DFT results

crystal & symmetry & case & functional & remark & result & observed \\
\hline
In3Al2N3As2 & Cm & - & r2SCAN & - & lattice constant a 12.29 Å; lattice constant b 3.655 Å; lattice constant c 9.216 Å; density 5.587 g/cm³; mean distance to the nearest neighbour 2.091 Å; β of the conventional cell 122.1 ° & - \\
ZrSe3 (zirconium triselenide) & P21/m & +3% isotropic strain within the (001) plane & r²SCAN+D3(BJ) & - & lattice constant a 5.588 Å; lattice constant b 3.872 Å; lattice constant c 9.322 Å; density 5.452 g/cm³; mean distance to the nearest neighbour 2.545 Å; shortest distance from Zr to its first shell of neighbours 2.747 Å & ZrSe3 (P21/m): a = 5.415, b = 3.753, c = 9.473 Å (295 K, powder X-ray diffraction, on the paper's own axes) \\
Ti3Rh2Cu2Al & Pmm2 & +2.4% isotropic strain within the (001) plane & r2SCAN & - & lattice constant a 4.447 Å; lattice constant b 4.517 Å; lattice constant c 5.881 Å; density 7.078 g/cm³; mean distance to the nearest neighbour 2.515 Å; shortest distance from Ti to its first shell of neighbours 2.473 Å & - \\
Sr2CrTaO6 & I4/m & - & r2SCAN & not the ground state & lattice constant a 5.572 Å; lattice constant c 7.933 Å; density 6.799 g/cm³; mean distance to the nearest neighbour 2.115 Å & a = 5.583 Å (synchrotron X-ray powder diffraction) \\